formula; symmetry; case; functional; net magnetic moment [μB/atom]; experiment
Na2CuCrF6; Pnnm; -; PBE+U; 0.30; -
Co5Fe3Pt8; Amm2; -; GGA-PBEsol; 1.30; -
Bi2TiAlO6; Amm2; -; GGA-PBEsol; 0.05; -
Ni; -; FM; RPBE; 0.64; Ni (Fm-3m): saturation moment per atom = 0.62 μB (experimental value quoted from the CRC Handbook)